[PET-OMat-S+D3(BJ) (machine-learned potential)] CrSi2 (P6422) (remark: without LO-TO splitting): highest zone-center phonon = 489 cm-1 [experiment: highest zone-centre phonon = 456 cm⁻¹ (the highest Raman-active mode, at 295 K, by Raman spectroscopy, on a single crystal)]
[SevenNet-0 (machine-learned potential)] rhombohedral AuAlAsI (R3m) (remark: without LO-TO splitting): highest zone-center phonon = 303 cm-1
[PET-MAD-S 1.6 (machine-learned potential)] K2TaVO6 (P4/mmm) (remark: without LO-TO splitting): highest zone-center phonon = 755 cm-1
[SevenNet-0 (machine-learned potential)] HfW2S3Se3, sheet (remark: without LO-TO splitting): highest zone-center phonon = 360 cm-1
[MACE-MPA-0 (machine-learned potential)] tetragonal NaTi2CSb (P4/mmm) (remark: without LO-TO splitting): highest zone-center phonon = 379 cm-1
[PET-OMat-S (machine-learned potential)] rhombohedral scandium carbide (Sc4C3) (R-3m) (remark: without LO-TO splitting): highest zone-center phonon = 585 cm-1
[GFN1-xTB (tight binding)] rutile-type ruthenium dioxide, at 9 GPa (remark: without LO-TO splitting): highest zone-center phonon = 594 cm-1 [experiment: RuO2 (rutile, P42/mnm) at ambient pressure: highest zone-centre phonon = 715 cm⁻¹ (B2g, highest of Raman-active modes only, Raman scattering)]
[DFT (r2SCAN)] MoSi2-type Hf2Cu (remark: without LO-TO splitting): highest zone-center phonon = 163 cm-1